Simulation summary

* Rh2TiSn [I4/mmm, no. 139]: rev-vdW-DF2 lattice parameter along the a axis 4.117 Å, cell length c 7.345 Å
* KV2O4(IO3)3 [Ima2]: PBEsol lattice parameter along the a axis 13.777 Å, b 10.190 Å, cell length c 7.870 Å; vs observed: a = 14.136, b = 10.201, c = 8.064 Å (293 K, diffraction, on the paper's own axes)
* K2Si4O9 [P63/m]: HSE06 lattice parameter along the a axis 6.639 Å, cell length c 9.536 Å; vs observed: a = 6.612, c = 9.51 Å (diffraction)
* LBO (LBO): PBEsol lattice parameter along the a axis 8.381 Å, b 7.348 Å, cell length c 5.224 Å; vs observed: a = 8.501, b = 7.404, c = 5.211 Å (198 K, diffraction, on the paper's own axes)
* hexagonal close-packed osmium: r2SCAN+D3 lattice parameter along the a axis 2.730 Å, cell length c 4.307 Å; vs observed: a = 2.73, c = 4.31 Å (hcp, 298 K)
* L12 Pd3Sn: HSE06 lattice parameter along the a axis 3.997 Å; vs observed: a = 3.968 Å (297 K, X-ray diffraction)
* Na2Ti6O13 [C2/m]: HSE06 lattice parameter along the a axis 15.117 Å, b 3.720 Å, cell length c 9.167 Å, angle β between lattice vectors a and c 99.12 °
* B2 cobalt monoaluminide: rVV10 lattice parameter along the a axis 2.860 Å; vs observed: a = 2.87 Å (β, cP2)
* Na2ZnSn2S6 [Fdd2]: vdW-DF-cx lattice parameter along the a axis 13.030 Å, b 23.382 Å, cell length c 7.276 Å; vs observed: a = 12.951, b = 23.58, c = 7.285 Å (293 K, diffraction, on the paper's own axes)
* dhcp lanthanum metal [P63/mmc, no. 194]: r2SCAN0 lattice parameter along the a axis 3.846 Å, cell length c 12.338 Å; vs observed: a = 3.77, c = 12.16 Å (α hcp)
* Li2In2GeSe6 [Cc, no. 9]: r2SCAN lattice parameter along the a axis 12.863 Å, cell length c 12.794 Å; vs observed: a = 12.723, b = 7.453, c = 12.67 Å (single crystal, 296 K, single-crystal diffraction, on the paper's own axes)
* Be [P63/mmc]: vdW-DF-cx lattice parameter along the a axis 2.275 Å, cell length c 3.575 Å; vs observed: a = 2.286, c = 3.583 Å (hcp, 291 K)
* Ba2ZnV2O8 [P21/c, no. 14]: r2SCAN lattice parameter along the a axis 7.944 Å, b 16.189 Å, cell length c 6.151 Å, angle β between lattice vectors a and c 90.45 °
* beryllium diiodide [I41/acd, no. 142]: r2SCAN lattice parameter along the a axis 12.694 Å, cell length c 21.245 Å; vs observed: a = 12.19, c = 21.325 Å (diffraction)
* BaHo2ZnO5 [Pnma, no. 62]: B3LYP lattice parameter along the a axis 12.394 Å, b 5.736 Å, cell length c 7.135 Å; vs observed: a = 12.342, b = 5.712, c = 7.071 Å (powder X-ray Rietveld refinement, on the paper's own axes)
* MnP-type cobalt monophosphide: revTPSS lattice parameter along the a axis 5.005 Å, b 3.228 Å, cell length c 5.452 Å; vs observed: a = 5.08, b = 3.28, c = 5.59 Å (powder X-ray diffraction, on the paper's own axes)
* full-Heusler Ru2VSi: PBEsol lattice parameter along the a axis 5.872 Å
* rock-salt PbTe [Fm-3m]: B3LYP lattice parameter along the a axis 6.667 Å; vs observed: a = 6.46 Å (cubic, 298 K)
* Tb3Fe5O12 [Ia-3d]: r2SCAN+rVV10 lattice parameter along the a axis 12.336 Å; vs observed: a = 12.436 Å (garnet, 298 K)
* monoclinic Cu6Sn5: revPBE+D3 lattice parameter along the a axis 10.868 Å, b 7.204 Å, cell length c 9.719 Å, angle β between lattice vectors a and c 98.69 °; vs observed: a = 11.022, b = 7.282, c = 9.827 Å (on the paper's own axes)
* gold monoselenide [C2/m, no. 12]: r2SCAN lattice parameter along the a axis 8.820 Å, b 3.691 Å, cell length c 6.362 Å, angle β between lattice vectors a and c 104.33 °; vs observed: a = 8.363 Å (powder X-ray diffraction, on the paper's own axes)
* zincblende beryllium selenide [F-43m, no. 216]: BEEF-vdW lattice parameter along the a axis 5.197 Å; vs observed: a = 5.139 Å (sphalerite, 298 K)
* cubic iron monogermanide: revTPSS lattice parameter along the a axis 4.593 Å; vs observed: a = 4.701 Å (cubic B20, 290 K)
* Ti3SiC2 [P63/mmc]: PBEsol lattice parameter along the a axis 3.043 Å, cell length c 17.577 Å; vs observed: a = 3.062 Å (hexagonal)
* EuCdGeSe4 [Ama2, no. 40]: AM05 lattice parameter along the a axis 10.629 Å, b 10.486 Å, cell length c 6.637 Å; vs observed: a = 10.752, b = 10.627, c = 6.674 Å (293 K, X-ray diffraction, on the paper's own axes)
* Ag7PbP3S12 [P21/c, no. 14]: PBE (remark: it relaxed far from the starting structure) lattice parameter along the a axis 11.002 Å, b 10.140 Å, cell length c 21.757 Å
* tetragonal CsAuBr3 perovskite [I4/mmm, no. 139]: MS2 lattice parameter along the a axis 7.760 Å, cell length c 11.490 Å; vs observed: a = 7.759, c = 11.308 Å (tetragonal distorted perovskite, powder X-ray diffraction)
* NaBH4 [P42/nmc]: PBEsol lattice parameter along the a axis 4.269 Å, cell length c 5.805 Å; vs observed: a = 4.354, c = 5.907 Å (tetragonal, 78 K, body-centred cell, X-ray diffraction)
* CsBa2SnS4Cl [P21/c, no. 14]: HSEsol lattice parameter along the a axis 9.915 Å, b 8.790 Å, cell length c 12.475 Å, angle β between lattice vectors a and c 90.90 °
* Pb4V2O4(Se2O5)(SeO3)4 [Fdd2, no. 43]: LDA lattice parameter along the a axis 12.063 Å, b 24.203 Å, cell length c 12.659 Å; vs observed: a = 12.215, b = 25.029, c = 13.015 Å (296 K, diffraction, on the paper's own axes)
* Cu3Au-type PtCu3: revPBE+D3 lattice parameter along the a axis 3.643 Å; vs observed: a = 3.682 Å (ordered Cu3Au type)
* sodium nitrite [Imm2, no. 44]: vdW-DF2 lattice parameter along the a axis 3.541 Å, b 5.475 Å, cell length c 5.586 Å; vs observed: a = 3.665, b = 5.358, c = 5.67 Å (diffraction, on the paper's own axes)